{"formula": "C15 MgZn2", "sg": "Fd-3m", "case": "started as Fd-3m", "xc": "PET-OMAD-S (machine-learned potential)", "formation energy [eV atom⁻¹]": -0.14, "measured": "MgZn2 (P63/mmc): formation enthalpy = -41.4 kJ/mol, or -0.143 eV/atom (298 K, acid solution calorimetry)"}